Simulation summary

We ran SCC-DFTB+LJ (tight binding) on C₂₀H₈S₂ in P2₁/c, monoclinic (pressurized to 4 GPa) and found that its mean electron mass is 5.78 electron masses.

We ran PET-OMat-S (machine-learned potential) on the tin zinc selenide SnZn₃Se₄ in I4/mmm, tetragonal and found that its lowest optical phonon at the zone centre (negative if imaginary) is -70.68 cm⁻¹.

When CdPbHg₄Zn₂Te₈ in Cm, monoclinic is calculated with DFT-PBEsol (remark: doubtful: the gap is so narrow that the bands may be crossed or inverted), the calculated smallest direct gap is 0.068 eV.

We ran DFT-PBEsol on Mg₆SnSiO₂ in P4/mmm, tetragonal and found that its density of states within about 0.2 eV of the Fermi level is 0.098 states/eV per atom, its shear modulus (Hill average) is 53.53 GPa, its Young's modulus (Hill average) is 131.3 GPa, its elastic constant C11 is 150.5 GPa, its elastic constant C12 is 34.01 GPa and its elastic constant C13 is 51.58 GPa.

We ran DFT-r2SCAN on WZn₁₂ intermetallic in Im-3, cubic and found that its density of states within about 0.4 eV of the Fermi level is 0.269 states/eV per atom.

We ran DFT-PBEsol on α-V₃S and found that its energy of formation is -0.7 eV per atom.

When Fe₂Te₃O₁₂ in P2₁/c, monoclinic is calculated with DFT-r2SCAN (remark: not the ground state), the energy of formation is -1.0 eV per atom.

We ran PET-OMat-S (machine-learned potential) on ZrTaMo4 in Cmmm and found that its shear modulus (Hill average) is 80.32 GPa, its Young's modulus (Hill average) is 213.1 GPa, its Poisson's ratio (Hill average) is 0.326, its longitudinal speed of sound in a polycrystal is 5.404 km/s, its transverse speed of sound in a polycrystal is 2.743 km/s and its elastic Debye temperature is 355.9 K.

When monoclinic AlNbO₄ (+3% shear deformation between [100] and [010]) is calculated with PET-MAD-S 1.6 (machine-learned potential), the energy relative to the unstrained cell is 2.108 meV/atom and the shear stress is 1.882 GPa.

When CdI2-type VTe₂ (ε_[0001] = -0.5%, uniaxial) is calculated with rev-vdW-DF2, the net moment is 0.3 μB per atom.

We ran DFT-HSE06 on HfSc₂Zn₃ intermetallic in P4/mmm, tetragonal and found that its lowest optical phonon at the zone centre (negative if imaginary) is 88.79 cm⁻¹.

We ran PET-OMAD-S+D3(BJ) (machine-learned potential) on the tantalum niobium vanadium oxide TaNb₂VO₁₀ in Cm, monoclinic and found that its lowest optical phonon at the zone centre (negative if imaginary) is -167.8 cm⁻¹.

We ran HSEsol on La2PtCuAl4 in Amm2 and found that its volume is 20 Å³ per atom.

When Sr₂Os₄GeP₃ in Amm2, orthorhombic (pressurized to 6 GPa) is calculated with DFT-r2SCAN, the longest distance from Os to its first shell of neighbours is 2.456 Å and the change in volume is -6.299 %.

When Cd3SeTe2 in P-3m1 is calculated with DFT-r2SCAN (remark: without LO-TO splitting), the top optical phonon is 140 cm⁻¹.

We ran LAK on C7H8N4Te in P21 (-1% biaxial strain in the (010) plane) (remark: doubtful) and found that its hole mass (harmonic mean over directions) is 7.212 m_e.

We ran PET-OMAD-S (machine-learned potential) on Ca₄Pd₂Au intermetallic in R-3m, rhombohedral and found that its volume is 24 Å³ per atom.

When Zn₄Hg₃Se₃Te₄ in R3m, rhombohedral is calculated with DFT-r2SCAN, the lattice constant a is 4.317 Å, the lattice constant c is 75.11 Å, the density is 6.617 g/cm³ and the mean distance to the nearest neighbour is 2.616 Å.

When C6HBr2N3O6 (C2) is measured, a = 10.404, b = 8.095, c = 6.319 Å (296.2 K, X-ray diffraction, on the paper's own axes). We ran r2SCAN+D3(BJ) on C₆HBr₂N₃O₆ in C2, monoclinic and found that its lattice constant a is 10.06 Å, its lattice constant b is 8.070 Å, its lattice constant c is 6.275 Å, its density is 2.454 g/cm³, its mean distance to the nearest neighbour is 1.323 Å and its β of the conventional cell is 99.97 °.

When MoPtAl intermetallic in Cmmm, orthorhombic is calculated with SevenNet-l3i5 (machine-learned potential) (remark: doubtful: it relaxed to a cell whose proportions differ from the given one's by over 8%), the lowest optical phonon at the zone centre (negative if imaginary) is 34.81 cm⁻¹.

We ran EAM (force field) on Fe4CoPd2Ni in P4/mmm and found that its bulk modulus is 153 GPa.

When AuGaTeSe in P4mm, tetragonal is calculated with DFT-PBEsol, the energy of formation is -0.2 eV per atom.

We ran DFT-HSE06 on M-type LuTaO₄ in C2/c, monoclinic (ε_biax = +0.5% in the (001) plane) and found that its mean electron mass is 1.43 electron masses.

When C₆H₄O₄ in P2₁/c, monoclinic is calculated with r2SCAN+D3(BJ), the calculated band gap is 2.7 eV.